NaBO₂ in Amm2, No. 38; DFT (PBE); density 2.372 g/cm^3; average nearest-neighbor distance 1.606 Å; a-axis lattice constant 2.542 Å; lattice constant b 3.434 Å; lattice constant c 10.55 Å; average O-site bond length (first coordination sphere) 1.425 Å; vs expt.: NaBO2 (hexagonal, R-3c): density 2.464 g/cm³
RhCu in Pm-3m; DFT (PBE); density 10.46 g/cm^3; average nearest-neighbor distance 2.579 Å; a-axis lattice constant 2.978 Å; closest interatomic contact involving rhodium 2.579 Å
ordered Pt₂Ge₁.₅Si₁.₅ in P-6m2, No. 187; DFT (PBE); density 10.38 g/cm^3; average nearest-neighbor distance 2.527 Å; a-axis lattice constant 4.021 Å; lattice constant c 12.37 Å; average Ge-site bond length (first coordination sphere) 2.590 Å
hexagonal Ta₅Si₃ in P6₃/mcm, No. 193; DFT (PBEsol); density 13.04 g/cm^3; average nearest-neighbor distance 2.589 Å; a-axis lattice constant 7.464 Å; lattice constant c 5.220 Å; closest interatomic contact involving tantalum 2.582 Å; vs expt.: density 13060 kg/m³ (hexagonal), a = 7.474 Å
WSnCu₂O₆ in R-3, No. 148; r2SCAN meta-GGA; density 7.939 g/cm^3; average nearest-neighbor distance 1.965 Å; a-axis lattice constant 5.226 Å; lattice constant c 13.95 Å; average Cu-site bond length (first coordination sphere) 2.254 Å
Al₂ScLuO₆ in P4/mmm, No. 123; DFT (PBE); density 6.294 g/cm^3; average nearest-neighbor distance 1.978 Å; a-axis lattice constant 5.167 Å; lattice constant c 3.655 Å; mean Sc-site bond distance (CN = 12) 2.582 Å
Ti₃SSe₅ in P3m1, No. 156; PBE+D3(BJ); density 5.243 g/cm^3; average nearest-neighbor distance 2.511 Å; a-axis lattice constant 3.458 Å; lattice constant c 17.44 Å; mean Ti-site bond distance (CN = 6) 2.519 Å
KCs₂SbI₆ in Fm-3m, No. 225; r2SCAN meta-GGA; density 3.876 g/cm^3; average nearest-neighbor distance 3.335 Å; a-axis lattice constant 12.67 Å; mean Sb-site bond distance (CN = 6) 3.008 Å
WTiO₅ in Pmn2₁, No. 31; DFT (PBE); density 5.458 g/cm^3; average nearest-neighbor distance 1.817 Å; a-axis lattice constant 3.813 Å; lattice constant b 3.919 Å; lattice constant c 12.69 Å; mean Ti-site bond distance (CN = 5) 1.982 Å
TiC₂ in P6/mmm, No. 191; DFT (PBE); density 5.000 g/cm^3; average nearest-neighbor distance 1.852 Å; a-axis lattice constant 2.671 Å; lattice constant c 3.865 Å; mean C-site bond distance (CN = 3) 1.542 Å
GeSiO4 in F-43m; DFT (PBE); density 2.368 g/cm^3; average nearest-neighbor distance 1.636 Å; a-axis lattice constant 7.731 Å; mean Ge-site bond distance (CN = 4) 1.730 Å
half-Heusler TiNiSb; DFT (PBEsol); density 7.483 g/cm^3; average nearest-neighbor distance 2.543 Å; a-axis lattice constant 5.874 Å; mean Ti-site bond distance (CN = 4) 2.543 Å; vs expt.: a = 5.878 Å (diffraction)
SnHfPb₂O₆ in P4/mmm, No. 123; DFT (PBE); density 9.441 g/cm^3; average nearest-neighbor distance 2.232 Å; a-axis lattice constant 4.154 Å; lattice constant c 8.232 Å; mean Pb-site bond distance (CN = 12) 2.928 Å
Hf₂CS MAX phase; r2SCAN meta-GGA; density 11.27 g/cm^3; average nearest-neighbor distance 2.377 Å; a-axis lattice constant 3.373 Å; lattice constant c 12.00 Å; mean Hf-site bond distance (CN = 3) 2.284 Å; vs expt.: a = 3.36, c = 11.99 Å (MAX phase)
AlGaSc₂S₆ in R3, No. 146; DFT (PBE); density 3.159 g/cm^3; average nearest-neighbor distance 2.418 Å; a-axis lattice constant 6.361 Å; lattice constant c 17.05 Å; mean S-site bond distance (CN = 4) 2.543 Å
SnCO₄ in P2₁, No. 4; DFT (PBEsol); density 4.734 g/cm^3; average nearest-neighbor distance 1.587 Å; a-axis lattice constant 4.932 Å; lattice constant b 4.047 Å; lattice constant c 6.844 Å; lattice parameter β (conventional cell) 90.69 °